DFT results

PbSbO2I (Cmcm) / HSE06 / calculated E$_g$: 2.51 eV; vs lab value: PbSbO2I (alloy, I4/mmm): band gap 2.48 eV (UV/Vis diffuse reflectance)
Cs3PbF5 (P63mc) / r2SCAN / calculated E$_g$: 5.03 eV
tetragonal Cs$_2$CuMnF$_6$ (I4/mmm, #139) / r2SCAN+rVV10 / calculated E$_g$: 0.28 eV
rhombohedral Cs$_3$Sb$_7$ (R3c, #161) / HSE06 / calculated E$_g$: 1.81 eV
tetragonal LiYO2 (I41/amd) / r2SCAN / calculated E$_g$: 4.98 eV
NbBr2Cl2 (Immm) / r2SCAN+rVV10 / calculated E$_g$: 1.25 eV
MnAsTe (P21/c) / HSE06 / calculated E$_g$: 0.00 eV
KBiSe2 (R-3m) / HSE06 / calculated E$_g$: 1.71 eV; vs lab value: band gap 1.09 eV (powder, diffuse reflectance)